Calculations on the neutral arsenic self-interstitial in Ni5GeAs [P4/mmm] (28 atoms per supercell, pure elements as reference) with r2SCAN meta-GGA yield a ΔEf of 2.9 eV. With HSE06 hybrid DFT, we obtain for intermetallic Sc2RhGa3 [P63/mmc] (remark: doubtful: the average over energy may be far from the value at the Fermi level itself, and can even change the other way) a DOS within ~0.4 eV of EF of 0.285 states/eV per atom. With MS-PBEl, we obtain for the (11-20) surface plane of niobium platinum germanide (NbPtGe) [P-6m2] (10.8 Å thin film) a vacuum work function of 4.6 eV. Calculations on neutral mercury on the selenium site in HgCd3S3Se [Amm2] (supercell size: 32 atoms) with DFT-LDA yield a calculated widest DOS gap near the Fermi level EF of 0.488 eV and a calculated electronic gap between occupied and empty levels of 0.000 eV. Calculations on the (110) surface plane of titanium tantalum germanide (Ti2TaGe) [P4/mmm] (7.0 Å thin film) with DFT (PBEsol) yield a specific surface energy of 2.0 J/m2. Calculations on GaAl5In2P6Sb2 [Pm] with PET-OMAD-S (machine-learned potential) yield a bulk modulus K of 68 GPa. With r2SCAN meta-GGA, we obtain for the Ga2In3P2Sb3 (11-20) surface [R3m] (8.6 Å thin film) a CBM depth below vacuum of 3.9 eV. With DFT (PBEsol), we obtain for a ruthenium-on-cobalt substitution in Heusler GaCo2Ti (substituted fraction x = 1/16) a DOS within ~0.4 eV of EF of 0.586 states/eV per atom, a near-EF spin polarization of 32.24 %, a net spin magnetic moment per cell of 6.771 Bohr magnetons and a maximum atom-resolved spin moment of 0.642 Bohr magnetons. Calculations on Y3Sc2Sb3 [P63/mcm] with PET-MAD-S 1.6 (machine-learned potential) yield an elastic constant C44 of 34.30 GPa and a VRH Poisson's ratio of 0.245. With HSE06 hybrid DFT, we obtain for the intermetallic PtAg2 (100) surface [P2/m] (6.9 Å thin film) a vacuum work function of 4.8 eV. With DFT (PBEsol), we obtain for Hg2MgSTeSe [P1] a bulk modulus K of 48 GPa. Calculations on a tantalum-on-indium substitution in IGZO [R3m] (substituted fraction x = 1/4) with r2SCAN meta-GGA yield a calculated widest DOS gap near the Fermi level EF of 1.687 eV and a calculated electronic gap between occupied and empty levels of 0.000 eV. Measurements on undoped InGaZnO4 (R-3m) find a band gap of 3.27 eV (powder, optical gap).